Computed values

Within DFT (PBE), ordered ScAl₀.₅Ga₀.₅O₃ [R3] is found to have a volume of 11 Å³ per atom.
BrI₂PbRb [P4/mmm] was studied in DFT (PBEsol), where its hole mass (harmonic mean over directions) equals 0.119 m_e, its shear modulus (Hill average) equals 7.36 GPa, its Young's modulus (Hill average) equals 19.52 GPa and its highest zone-centre vibration of the computed cell equals 92.60 cm⁻¹.
Within WC, a two-dimensional (2D) nanosheet of MoSe₃TeTi is found to have a density of states within about 0.2 eV of the Fermi level of 0.588 states/eV per atom.
Within DFT (PBE), AgIn₂KSe₄ [I4̄] (at 8 GPa) is found to have a volume of 24 Å³ per atom.
Within PET-MAD-S 1.6 (machine-learned potential), copper dialuminide (CuAl₂) [I4/mmm] is found to have a volume of 14 Å³ per atom. Measurements on CuAl2 (I4/mcm) find a volume of 14.96 Å³/atom (diffraction).
Within DFT (PBE), CoGa₄ [Im3̄m] is found to have a density of states within about 0.4 eV of the Fermi level of 0.755 states/eV per atom and a highest zone-centre vibration of the computed cell of 294.3 cm⁻¹.
Within PBE+D3(BJ), FeS₄Sb [Cm] (shear strain of +2.25% between the [010] and [001] directions) is found to have a mean distance to the nearest neighbour of 2.449 Å, a shortest distance from Fe to its first shell of neighbours of 2.304 Å and a longest distance from Fe to its first shell of neighbours of 2.329 Å.
Mg3Se2Te [P3m1] was studied in hybrid DFT (HSE06), where its calculated smallest direct gap equals 2.559 eV.
Within PET-OMAD-S (machine-learned potential), AlGa₂N₄Y [P2/m] is found to have a shear modulus (Hill average) of 99.13 GPa, a Young's modulus (Hill average) of 252.8 GPa, a Poisson's ratio (Hill average) of 0.275, a longitudinal speed of sound in a polycrystal of 7.196 km/s, a transverse speed of sound in a polycrystal of 4.008 km/s and an elastic Debye temperature of 607.3 K.
Within PET-OMat-S (machine-learned potential), TaW2CN2 [Amm2] is found to have an energy of formation of -0.4 eV per atom.
InAlS3 [R3c] (+2% biaxial strain in the (0001) plane) was studied in SevenNet-0 (machine-learned potential), where its energy relative to the unstrained cell equals 7.539 meV/atom and its mean in-plane stress, positive in tension equals 2.999 GPa.
Within DFT (LDA), beta-Ge3N4 [P63/m] (-2.25% uniaxial strain along [1-100]) is found to have a calculated band gap of 2.3 eV.
Within PET-OMAD-S (machine-learned potential), MgSiAs2 [Pna21] is found to have a bulk modulus of 59 GPa.
BeNaSb [P6₃/mmc] was studied in PBEsol+D3, where its lowest optical phonon at the zone centre (negative if imaginary) equals 53.16 cm⁻¹.
Within DFT (PBE), C₂HfNb [C2/c] is found to have an energy of formation of -0.8 eV per atom.
Within hybrid DFT (HSE06), ordered PbS₀.₅Se₀.₅ [R3̄m] ((112̄0) biaxial strain, ε = +1%) is found to have a calculated band gap of 0.9 eV. In the lab, unstrained PbS0.5Se0.5 (alloy, Fm-3m) shows a band gap of 0.33 eV (300 K).